CdNiPt₂O₆ (Cmmm), temperature: 300 by r²SCAN+U -> c-axis lattice thermal conductivity at 300 K from the Boltzmann transport equation with r2SCAN+U 56.95 W/(m·K), gain in phonon thermal conductivity at 300 K with a single isotope per element (r2SCAN with a Hubbard U) 3.0 %
WO₃ (P6), temperature: 300 by r²SCAN+U -> c-axis lattice thermal conductivity at 300 K from the Boltzmann transport equation with r2SCAN+U 7.99 W/(m·K)
Ca₃WO₆ (R3), temperature: 300 by r²SCAN+U -> c-axis lattice thermal conductivity at 300 K from the Boltzmann transport equation with r2SCAN+U 4.01 W/(m·K)
layered LiCoO₂, temperature: 300, grain: 20 by r²SCAN+U -> c-axis lattice thermal conductivity at 300 K from the Boltzmann transport equation with r2SCAN+U 8.46 W/(m·K) [experiment: thermal conductivity = 4 W/(m K) (polycrystal, 280 K, steady-state)]
CaCu₂O₄ (Pbcm), temperature: 300, grain: 50 by r²SCAN+U -> c-axis lattice thermal conductivity at 300 K from the Boltzmann transport equation with r2SCAN+U 13.37 W/(m·K), fraction of bulk lattice thermal conductivity retained at a grain size of 50 nm (300 K, r2SCAN+U) 57 %
Rh₂WO₆ (P4₂/mnm), temperature: 300 by r²SCAN+U -> c-axis lattice thermal conductivity at 300 K from the Boltzmann transport equation with r2SCAN+U 14.30 W/(m·K)
Mg₂Ni₃O₈ (R3̄m), temperature: 300 by r²SCAN+U -> c-axis lattice thermal conductivity at 300 K from the Boltzmann transport equation with r2SCAN+U 12.18 W/(m·K), gain in phonon thermal conductivity at 300 K with a single isotope per element (r2SCAN with a Hubbard U) 3.9 %
Cu13Mg3Co4Pt3Rh3O26 (R3), temperature: 300, grain: 50 by r²SCAN+U -> c-axis lattice thermal conductivity at 300 K from the Boltzmann transport equation with r2SCAN+U 28.68 W/(m·K), fraction of bulk lattice thermal conductivity retained at a grain size of 50 nm (300 K, r2SCAN+U) 22 %
Cs₄Cu₆O₅ (P6̄2c), temperature: 300 by r²SCAN+U -> c-axis lattice thermal conductivity at 300 K from the Boltzmann transport equation with r2SCAN+U 0.38 W/(m·K)
SrCu₂O₄ (Fmmm), temperature: 300 by r²SCAN+U -> c-axis lattice thermal conductivity at 300 K from the Boltzmann transport equation with r2SCAN+U 6.11 W/(m·K)
NiAu₂O₄ (I4/mmm), temperature: 300, grain: 50 by r²SCAN+U -> c-axis lattice thermal conductivity at 300 K from the Boltzmann transport equation with r2SCAN+U 24.97 W/(m·K), fraction of bulk lattice thermal conductivity retained at a grain size of 50 nm (300 K, r2SCAN+U) 31 %
Ca₅Zn₄V₆O₂₄ (I4₁22), temperature: 300 by r²SCAN+U -> c-axis lattice thermal conductivity at 300 K from the Boltzmann transport equation with r2SCAN+U 1.91 W/(m·K)
beta-V₂O₅, temperature: 300 by r²SCAN+U+rVV10 -> c-axis lattice thermal conductivity at 300 K from the Boltzmann transport equation with r2SCAN+U 6.65 W/(m·K) [experiment: V2O5 (Pmmn): thermal conductivity = 4.4 W/(m K) (298 K)]
HgCo2O4 (Fd-3m), temperature: 300 by r²SCAN+U -> c-axis lattice thermal conductivity at 300 K from the Boltzmann transport equation with r2SCAN+U 11.13 W/(m·K)
SrWO4 (P21/c), temperature: 300 by r²SCAN+U -> c-axis lattice thermal conductivity at 300 K from the Boltzmann transport equation with r2SCAN+U 1.32 W/(m·K) [experiment: SrWO4 (I41/a): thermal conductivity = 2.948 W/(m K) (along c, 303.15 K, laser flash diffusivity with DSC specific heat)]
Cu₂Ta₄O₁₁ (C2/c), temperature: 300 by r²SCAN+U -> c-axis lattice thermal conductivity at 300 K from the Boltzmann transport equation with r2SCAN+U 2.64 W/(m·K)